| formula | symmetry | case | functional | remark | result | measured |
|---|---|---|---|---|---|---|
| TaSbO5 | P4/n | - | PBEsol | - | mean atomic volume 13 A^3/atom | - |
| TiNBr | R$\bar{3}$m | uniaxial strain ∥ [11$\bar{2}$0]: -2% | MACE-MPA-0+D3(BJ) (machine-learned potential) | - | mean atomic volume 17 A^3/atom | unstrained TiNBr (Pmmn): volume = 18.26 Å³/atom (diffraction) |
| LaIn$_2$Ge$_2$ | P$\bar{3}$m1 | - | optB88-vdW | - | formation energy per atom -0.4 eV atom⁻¹ | - |
| AgIn3 | P4/mmm | - | PBEsol | - | average v$_F$ 10.24 10⁵ m/s; Drude plasma energy ħω_p averaged over directions 8.435 eV; ab-plane unscreened plasma frequency 9.018 eV; c-axis Drude plasma frequency 7.126 eV; direction-averaged ρλ 9.195 10⁻¹⁶ Ω m²; (ρλ)_ab 8.249 10⁻¹⁶ Ω m² | - |
| TiSi$_2$C$_3$ | I$\bar{4}$m2 | - | PBEsol on HSE06 bands + SOC | - | isotropically averaged electron mobility μ$_e$ at room temperature 64.51 cm²/Vs; 300 K electron mobility parallel to the basal plane 89.94 cm²/Vs; μ$_e$,∥c (300 K) 13.64 cm²/Vs; electron mobility along the stress direction at room temperature 13.64 cm²/Vs; mean transverse electron mobility (⊥ to the loading axis, 300 K) 89.94 cm²/Vs | - |
| Ti$_2$GeAsTe$_2$ | P$\bar{4}$m2 | - | rVV10 | - | mean atomic volume 22 A^3/atom | - |
| Fe$_6$Co$_3$SiGe$_2$ | C2/m | - | r2SCAN | - | mean atomic volume 12 A^3/atom | - |
| Al4InP4Sb | I-4 | - | HSE06 | - | highest zone-center phonon frequency of the computed cell 433.5 cm^-1; mixing energy relative to In$_5$P$_4$Sb and Al$_5$P$_4$Sb in the I$\bar{4}$ structure 3.911 meV per atom | - |
| Hg$_2$ZnSeTe$_2$ | I$\bar{4}$m2 | - | HISS | - | mean atomic volume 31 A^3/atom | - |
| RhInO$_4$ | P2$_1$/c | - | SevenNet-l3i5 (machine-learned potential) | - | mean atomic volume 12 A^3/atom | - |
| CaIn2GaAl | I-4m2 | - | HSE06 | - | formation energy per atom -0.2 eV atom⁻¹ | - |
| MgTi$_2$Mo | P4/mmm | - | SevenNet-0 (machine-learned potential) | doubtful: it relaxed to a cell whose proportions differ from the given one's by over 8% | formation energy per atom -0.1 eV atom⁻¹ | - |
| CrB-type YCo | - | - | PBEsol | - | net spin moment 0.3 μ_B/atom | YCo (amorphous): saturation moment per atom = 0.3 μB (film, 4.2 K) |
| ordered GaTe$_{0.25}$Se$_{0.25}$S$_{0.5}$ | Cm | (100) biaxial strain, ε = +1% | HSE06+D3(BJ) | without LO-TO splitting | highest phonon wavenumber at q = 0 (without LO–TO splitting) 347 cm^-1 | - |
| BaScS$_2$F | P4/mmm | - | LDA | - | calculated direct band gap 1.442 eV | - |
| ZnTa$_2$O$_6$ | C2/m | in the CdTa$_2$O$_6$ lattice | r2SCAN | - | mean nearest-neighbor separation 1.905 angstrom; average distance from the Zn site to its 6 nearest neighbors 2.282 angstrom | - |
| Sc3InN4 | Cmmm | +1.5% biaxial strain in the (001) plane | DSH | - | calculated bandgap energy 2.0 eV | - |
| LaPdMgGa$_2$ | F222 | - | PBEsol | doubtful: it relaxed to a cell whose proportions differ from the given one's by over 8% | DOS near E$_F$ (about ±0.2 eV) 0.859 states/eV per atom; C$_{11}$ 60.22 GPa; C$_{12}$ 101.8 GPa; C$_{13}$ 78.11 GPa; C$_{33}$ 104.5 GPa; C$_{44}$ 42.35 GPa | - |
| InTeS | Cmcm | - | HSE06 | - | lowest zone-center optical phonon frequency (negative if imaginary) -74.75 cm^-1 | - |
| SrPdP | I41md | -1.5% uniaxial strain along [100] | HSE06 | - | calculated bandgap energy 0.0 eV | - |
| ordered In$_{0.5}$Ga$_{0.5}$PO$_4$ | C2 | - | LDA | - | m$_e$* 0.56 m_0 | - |
| ZrWS$_2$Te$_2$ | P3m1 | - | r2SCAN+rVV10 | - | DOS near E$_F$ (about ±0.2 eV) 0.298 states/eV per atom | - |
| Mg3Sc3Zn2Al | P-62m | - | MS0 | doubtful | DOS near E$_F$ (about ±0.2 eV) 0.646 states/eV per atom | - |
| LiGaO$_2$ | I4$_1$/amd | - | PBEsol | - | mean atomic volume 9 A^3/atom | LiGaO2 (Pna21): volume = 10.75 Å³/atom (diffraction) |
| Zr2PdZn | P4/mmm | - | PBEsol | - | C$_{13}$ 119.0 GPa; C$_{33}$ 164.7 GPa; C$_{44}$ 48.34 GPa; Drude plasma energy ħω_p averaged over directions 4.419 eV; c-axis Drude plasma frequency 4.708 eV; direction-averaged ρλ 10.88 10⁻¹⁶ Ω m² | - |
| Hf$_2$N$_2$O | I4/mmm | - | r2SCAN | doubtful | cell length c 10.85 angstrom | - |
| TlHIBr | Ima2 | - | MACE-MPA-0 (machine-learned potential) | - | S-wave velocity of the polycrystalline material 0.955 km/s; Θ$_D$ (elastic) 98.25 K | - |
| Ga4Al2BSb7 | R3m | - | HSE06 | - | DOS near E$_F$ (about ±0.4 eV) 0.042 states/eV per atom | - |
| Mg$_5$Co | P4/mmm | - | HSE06 | - | lowest zone-center optical phonon frequency (negative if imaginary) 87.94 cm^-1 | - |
| MgAl$_2$Se$_4$ | I$\bar{4}$ | - | HSE06 | - | calculated direct band gap 3.712 eV; G$_{VRH}$ 20.56 GPa; Young's modulus E in the Hill approximation 51.92 GPa; C$_{11}$ 53.78 GPa; C$_{12}$ 22.95 GPa; C$_{13}$ 30.60 GPa | - |
| Nb2SSe3 | P3m1 | - | rVV10 | - | mean atomic volume 22 A^3/atom | - |
| MgYCuAs2 | Cm | - | HSE06 | - | calculated bandgap energy 0.9 eV | - |